Computed values

When the CrAgTe2 (11-20) surface (space group P-3m1, #164) (6.3 Å thick film) is calculated with PBEsol, the magnetic moment is 0.75 μB/atom. We ran PBEsol on a (0001) film of HfTi3 (about 9 Å thick, with Al for the outermost Hf) and found that its magnetic moment is 0.21 μB/atom. We ran PBE on L10 iron platinum and found that its magnetic moment is 1.61 μB/atom. Experiment gives it a net moment of 1.7 μB/atom. When CuNi3 (space group Pm-3m) is calculated with PBE (remark: doubtful), the magnetic moment is 0.37 μB/atom. We ran PBE on PdCoNi5AgIn4 (space group Pmm2) and found that its magnetic moment is 0.11 μB/atom. When the hcp cobalt (0001) surface (space group P6_3/mmc, #194) (18.1 Å thick film) is calculated with r2SCAN, the magnetic moment is 1.79 μB/atom. We ran PBE on the (11-20) surface of FePd (space group R-3m) (5.4 Å film) and found that its magnetic moment is 1.67 μB/atom. We ran PBEsol on a nanosheet of MnPSe3 (manganese phosphorus triselenide) and found that its magnetic moment is 0.91 μB/atom. When Co3IrPd (space group P2/m, #10) is calculated with RPBE, the magnetic moment is 1.20 μB/atom. We ran HSEsol on NbTaHfTiO8 (space group P-1, #2) and found that its magnetic moment is 0.17 μB/atom. When a (010) film of HfTiSi2 (about 10 Å thick (on the ordered crystal's own axes), with Zr for the outermost Hf) is calculated with PBE, the magnetic moment is 0.09 μB/atom. When VPt3 (space group Pm-3m) is calculated with PBE, the magnetic moment is 0.31 μB/atom. In the lab, VPt3 (Pm-3m) shows a saturation moment per atom of 0.025 μB (4.2 K, high-field magnetization to 150 kOe).